Q: What does r2SCAN+rVV10 shifted to the HSE06 gap give for hexagonal MoS$_4$Se$_2$W$_2$ (P$\bar{6}$m2)?
A: The refractive index extrapolated to infinite wavelength is 3.37, the optical dielectric constant is 11.3, the real refractive index (589 nm) is 4.35, the long-wavelength Δn is 0.739, the birefringence value (Δn) at λ = 589 nm is 1.797 and the energy at which direct absorption first reaches 1 per micrometre is 2.09 eV.

Task: estimate the r2SCAN+rVV10 shifted to the HSE06 gap result for monoclinic Br$_2$S$_2$U (C2/m).
Answer: calculated absorption onset relative to the band gap 0.09 eV, energy at which direct absorption first reaches 10 per micrometre 3.46 eV, α$_{dir}$(589 nm) 0.00 per μm and limiting efficiency of a 0.5-micrometre-thick solar cell based on the direct absorption spectrum 6.5 %

Q: What does r2SCAN+rVV10 give for RaYAgS3 (C2/m)?
A: The m$_e$* along b is 0.34 m₀, the m$_e$* (2° from [001]) is 0.41 m₀ and the CB effective mass m$_e$* at 2° from the a* direction is 1.1 m₀.

Task: estimate the r²SCAN result for cubic NaRb$_7$Si$_8$ (Pa$\bar{3}$).
Answer: slope of E$_g$ versus pressure 139 meV/GPa, calculated volumetric deformation potential of the energy gap -2.22 eV, calculated direct-gap volume deformation potential a$_V$ -2.38 eV and bulk modulus 16.0 GPa

Task: estimate the r²SCAN result for Rh5Ir (Cmmm).
Answer: plasma energy 8.59 eV, Fermi velocity v$_F$ (rms) 5.85 ×10⁵ m/s, interconnect figure of merit ρλ 4.15 ×10⁻¹⁶ Ω m², plasma frequency along the direction where it is lowest 7.97 eV, largest principal value of ω$_p$ 9.13 eV and product of resistivity and electron mean free path along the most favourable axis 3.74 ×10⁻¹⁶ Ω m²

Task: estimate the r2SCAN+rVV10 result for monoclinic Nb$_2$PRbSe$_{10}$ (Pc).
Answer: Pugh ratio (K/G) 1.79, speed of longitudinal sound waves 2.81 km/s, shear-wave speed c$_s$ 1.59 km/s, average sound velocity 1.77 km/s, Θ$_D$ 176 K and minimum lattice thermal conductivity 0.37 W m⁻¹ K⁻¹

Task: estimate the r²SCAN result for orthorhombic Ba$_4$GaN$_3$O (Pbca).
Answer: V/N 21.3 Å^3/atom
In the lab, it shows a volume of 22.03 Å³/atom (293 K, diffraction).

Task: estimate the r2SCAN + SOC result for monoclinic BO$_3$Sb (P2$_1$/c).
Answer: SOC-induced valence-band spin splitting 0.00 meV, spin-splitting parameter α of the valence band 0.00 eV Å, conduction-band spin splitting 0.00 meV and SOC-induced spin-splitting parameter α (conduction band) 0.00 eV Å

Task: estimate the r2SCAN+rVV10 shifted to the HSE06 gap result for monoclinic K$_2$Se$_4$SnU (P2/m).
Answer: refractive index at 589 nm normal to the ab plane 2.49, real part of the refractive index for E ∥ b at 589 nm 3.17 and index of refraction along a at a wavelength of 589 nm 3.21

Task: estimate the r2SCAN+U result for monoclinic CrF$_6$LiNa$_2$ (P2$_1$/c).
Answer: Li NQCC (absolute value) 0.015 MHz, highest nuclear quadrupole resonance frequency of lithium 0.008 MHz, EFG tensor eigenvalue V$_{zz}$ for Cr -0.18 ×10²¹ V/m², quadrupole asymmetry parameter for chromium 0.81, Cr NQCC (absolute value) 0.652 MHz and highest nuclear quadrupole resonance frequency of chromium 0.360 MHz

Q: What does r²SCAN give for NASICON-type As$_3$NaO$_{12}$Ti$_2$?
A: The number of 3d electrons per titanium atom in filled states is 1.9, the DOS-weighted average of E − E$_{VBM}$ over occupied Ti 3d states is -3.62 eV, the number of 4s electrons per arsenic atom in filled states is 0.5, the DOS-weighted average of E − E$_{VBM}$ over occupied As 4s states is -8.65 eV, the number of 4p electrons per arsenic atom in filled states is 1.1 and the DOS-weighted average of E − E$_{VBM}$ over occupied As 4p states is -4.89 eV.

Task: estimate the r2SCAN + SOC result for C6H9NO4 (P212121).
Answer: SOC-induced valence-band spin splitting 0.00 meV and conduction-band spin splitting 0.00 meV

Task: estimate the HSE result for orthorhombic CeLiS$_3$Sr (Pnma).
Answer: calculated min. direct gap 2.72 eV

Task: estimate the r²SCAN result for double perovskite Ba$_2$LuO$_6$Sb.
Answer: bulk elastic modulus 149 GPa

Q: What does r²SCAN give for rhombohedral Ac$_3$O$_8$Rb$_3$Zr (R$\bar{3}$m)?
A: The minimum Zr–O interatomic distance is 2.16 angstrom, the minimum Ac–O interatomic distance is 2.48 angstrom and the minimum Rb–O interatomic distance is 2.98 angstrom.

Task: estimate the HSE result for Lu(SH)S (Cmc21).
Answer: calculated min. direct gap 3.57 eV and calculated SOC-corrected band gap 3.01 eV

Task: estimate the r²SCAN result for hexagonal AsRhV (P$\bar{6}$2m).
Answer: V/N 14.7 Å^3/atom

Q: What does r2SCAN+rVV10 give for tetragonal Ba$_2$Bi (I4/mmm)?
A: The interband contribution to ε$_2$ at 3 eV is 9.3 and the interband contribution to ε$_2$ at 5 eV is 6.3.

Task: estimate the HSE result for tetragonal NdS$_2$ (P4/nmm) (remark: 4f levels left out).
Answer: calculated bandgap energy 0.00 eV

Q: What does r2SCAN shifted to the HSE06 gap give for monoclinic As$_2$O$_8$PuTl (C2/m)?
A: The n(589 nm) at 49° from the a axis is 2.04, the index of refraction at 24° to the b-axis for a wavelength of 589 nm is 2.13 and the refractive index n for 589 nm light polarised at 39° to the c axis is 2.31.

Q: What does r2SCAN+rVV10 give for Rb4GeTcS6 (P1)?
A: The minimum Ge–S interatomic distance is 2.18 angstrom, the minimum Tc–S interatomic distance is 2.18 angstrom and the minimum Rb–S interatomic distance is 3.23 angstrom.

Task: estimate the r²SCAN result for orthorhombic Au$_2$Nb$_2$Pt (Immm).
Answer: number of 4d electrons per niobium atom in filled states 4.3, Nb 4d-band center vs. E$_F$ (occupied states) -2.46 eV, number of 5d electrons per platinum atom in filled states 8.8, Pt 5d-band center vs. E$_F$ (occupied states) -4.13 eV, number of 5d electrons per gold atom in filled states 9.6 and Au 5d-band center vs. E$_F$ (occupied states) -5.19 eV

Task: estimate the r²SCAN result for Sr2MnRh3As4 (P-4m2).
Answer: magnetization M 0.00 μB/atom

Q: What does r²SCAN give for the 193Ir Mössbauer spectrum of tetragonal Ga$_3$GeIr$_4$Sr$_2$ (P$\bar{4}$m2)?
A: The site-averaged isomer shift δ$_{IS}$ (rel. to Ir metal) is 0.43 mm/s.